MS2 predicts that wulfenite (PbMoO4) (I41/a) (remark: without LO-TO splitting) has a highest-frequency Γ mode without LO–TO splitting of 875 cm⁻¹. Experimentally, it has a highest zone-centre phonon of 876 cm⁻¹ (tetragonal wulfenite, powder, Raman spectroscopy).
r2SCAN, harmonic gives zinc-blende BP (remark: without LO-TO splitting) a highest-frequency Γ mode without LO–TO splitting of 818 cm⁻¹. In the lab, BP (F-43m) shows a highest zone-centre phonon of 794 cm⁻¹ (zinc blende, 300 K, Raman scattering).
B3LYP gives Ti2InC (P63/mmc) (remark: without LO-TO splitting) a highest-frequency Γ mode without LO–TO splitting of 615 cm⁻¹.
PBE+D3 gives monoclinic W2LuKO8 (remark: without LO-TO splitting) a highest-frequency Γ mode without LO–TO splitting of 913 cm⁻¹.
r2SCAN, harmonic predicts that pyrochlore Hf2La2O7 (No. 227) (remark: without LO-TO splitting) has a highest-frequency Γ mode without LO–TO splitting of 756 cm⁻¹. In the lab, Hf2La2O7 (Fd-3m) shows a highest zone-centre phonon of 755 cm⁻¹ (pyrochlore, powder, highest Raman-active mode, F2g, Raman spectroscopy).
AM05 gives GaSb (remark: without LO-TO splitting) a highest-frequency Γ mode without LO–TO splitting of 218 cm⁻¹. Experiment gives it a highest zone-centre phonon of 226 cm⁻¹ (by Raman scattering, on a bulk sample).
MS2 predicts that skutterudite CoAs3 (remark: without LO-TO splitting) has a highest-frequency Γ mode without LO–TO splitting of 331 cm⁻¹.
rev-vdW-DF2 predicts that cubic double perovskite WMgBa2O6 (remark: without LO-TO splitting) has a highest-frequency Γ mode without LO–TO splitting of 795 cm⁻¹. Measurements on it find a highest zone-centre phonon of 813 cm⁻¹ (powder, Raman).
PET-OMAD, harmonic, on a structure that the potential relaxed and DFT didn't predicts that Al14Ca12O33 (No. 82) (remark: without LO-TO splitting) has a highest-frequency Γ mode without LO–TO splitting of 904 cm⁻¹.
MS2 gives tetragonal BiOCl (No. 129) (remark: without LO-TO splitting) a highest-frequency Γ mode without LO–TO splitting of 483 cm⁻¹.
r2SCAN+U, harmonic predicts that GdFeO3 (Pnma) (remark: without LO-TO splitting) has a highest-frequency Γ mode without LO–TO splitting of 649 cm⁻¹. In experiments on it, the highest zone-centre phonon is 640.5 cm⁻¹ (powder, 80 K, Raman).
optB88-vdW gives kyawthuite (BiSbO4) (remark: without LO-TO splitting) a highest-frequency Γ mode without LO–TO splitting of 708 cm⁻¹. In the lab, BiSbO4 (C2/c) shows a highest zone-centre phonon of 783 cm⁻¹ (powder, Raman).
optB86b-vdW predicts that HgTe (No. 216) (remark: without LO-TO splitting) has a highest-frequency Γ mode without LO–TO splitting of 103 cm⁻¹. In experiments on HgTe (zinc blende, F-43m), the highest zone-centre phonon is 116 cm⁻¹ (film, 1.5 K, resonant Raman scattering).
r2SCAN-L predicts that fluorite CdF2 (Fm-3m) (remark: without LO-TO splitting) has a highest-frequency Γ mode without LO–TO splitting of 302 cm⁻¹. As measured, it has a highest zone-centre phonon of 315 cm⁻¹ (300 K, Raman scattering).
OFR2 predicts that BiTeI (No. 156) (remark: without LO-TO splitting) has a highest-frequency Γ mode without LO–TO splitting of 152 cm⁻¹. In the lab, it shows a highest zone-centre phonon of 150 cm⁻¹ (trigonal layered ambient-pressure phase, single crystal, polarised Raman spectroscopy).
r2SCANh gives xenotime TbPO4 (remark: without LO-TO splitting) a highest-frequency Γ mode without LO–TO splitting of 1073 cm⁻¹. When it is measured, the highest zone-centre phonon is 1049 cm⁻¹ (zircon, single crystal, 298 K, highest Raman-active mode, B1g internal; 11 of 12 expected Raman modes observed, polarized Raman).
optB88-vdW gives AlTi2C MAX phase (remark: without LO-TO splitting) a highest-frequency Γ mode without LO–TO splitting of 637 cm⁻¹.
r2SCAN+rVV10 gives inverse spinel Fe2MgO4 (No. 74) (remark: without LO-TO splitting) a highest-frequency Γ mode without LO–TO splitting of 686 cm⁻¹.
r2SCAN-L gives Pb2KCl5 (No. 14) (remark: it relaxed far from the starting structure; without LO-TO splitting) a highest-frequency Γ mode without LO–TO splitting of 213 cm⁻¹.
r2SCANh predicts that corundum-type Cr2O3 (remark: without LO-TO splitting) has a highest-frequency Γ mode without LO–TO splitting of 698 cm⁻¹.
PBE0 gives Rb2ZrF6 (P-3m1) (remark: without LO-TO splitting) a highest-frequency Γ mode without LO–TO splitting of 579 cm⁻¹.
RPBE gives gamma-CuI (No. 216) (remark: without LO-TO splitting) a highest-frequency Γ mode without LO–TO splitting of 104 cm⁻¹. When it is measured, the highest zone-centre phonon is 133 cm⁻¹ (single crystal, 80 K, Raman).
MS2 gives NaCl-type BaO (remark: without LO-TO splitting) a highest-frequency Γ mode without LO–TO splitting of 62 cm⁻¹. Measurements on it find a highest zone-centre phonon of 146 cm⁻¹ (infrared TO mode).
revTPSS gives Nb2CAs MAX phase (No. 194) (remark: without LO-TO splitting) a highest-frequency Γ mode without LO–TO splitting of 629 cm⁻¹.
RPBE gives NaI (No. 225) (remark: without LO-TO splitting) a highest-frequency Γ mode without LO–TO splitting of 85 cm⁻¹. In the lab, NaI (Fm-3m) shows a highest zone-centre phonon of 115 cm⁻¹ (film, far-infrared transmission).
PBE0 gives Mg2Si (Fm-3m) (remark: without LO-TO splitting) a highest-frequency Γ mode without LO–TO splitting of 283 cm⁻¹. In experiments on Mg2Si (Fm-3m), the highest zone-centre phonon is 266.9 cm⁻¹ (300 K, infrared-active TO mode).
PBE0 gives honeycomb IrNa2O3 (remark: without LO-TO splitting) a highest-frequency Γ mode without LO–TO splitting of 592 cm⁻¹.
BLYP gives rutile ZnF2 (No. 136) (remark: without LO-TO splitting) a highest-frequency Γ mode without LO–TO splitting of 471 cm⁻¹. Experimentally, it has a highest zone-centre phonon of 522 cm⁻¹ (rutile, B2g Raman).
LDA gives CdCl2 (No. 166) (remark: without LO-TO splitting) a highest-frequency Γ mode without LO–TO splitting of 233 cm⁻¹.
revTPSS gives AlV2C MAX phase (remark: without LO-TO splitting) a highest-frequency Γ mode without LO–TO splitting of 720 cm⁻¹.
SCAN gives Ba3V2O8 (R-3m) (remark: without LO-TO splitting) a highest-frequency Γ mode without LO–TO splitting of 877 cm⁻¹.
r2SCANh gives rock-salt KBr (remark: without LO-TO splitting) a highest-frequency Γ mode without LO–TO splitting of 116 cm⁻¹. When KBr (Fm-3m) is measured, the highest zone-centre phonon is 115 cm⁻¹ (film, far-infrared transmission).